First-principles data

The (001) surface plane of W5Ta6Ti (space group No. 71) (film thickness 6.8 Å) was studied in DFT-PBEsol, where its calculated bandgap energy equals 0.00 eV. A thin (100)-oriented layer of VGeSb (~7 Å thick, indexed on the ordered crystal's axes, outermost V replaced by Ti) was studied in DFT (r2SCAN), where its calculated bandgap energy equals 0.00 eV. In the lab, PtS2 (1T layered, P-3m1) shows a band gap of 1.03 eV (few layers, film, 3.8 nm, 77 K, STS). A sheet of PtS2 (space group R-3m) (2 layers) was studied in r2SCAN+D3(BJ), where its calculated bandgap energy equals 1.45 eV. AuCs5As2 (space group No. 166) was studied in DFT-PBEsol, where its calculated bandgap energy equals 0.76 eV. Within WC, a (100) film of Sc4SiPS2 (about 10 Å thick, with In for the outermost Sc) is found to have a calculated bandgap energy of 0.00 eV. The (110) surface plane of GaCuHf2 (space group No. 225) (film thickness 6.9 Å) was studied in DFT-PBEsol, where its calculated bandgap energy equals 0.00 eV. Within HLE17, Al2AuSc3 (space group No. 123) is found to have a calculated bandgap energy of 0.00 eV. The (010) surface plane of CdAg2SiSeTe3 (space group No. 8) (film thickness 17.5 Å) was studied in DFT (r2SCAN), where its calculated bandgap energy equals 1.01 eV.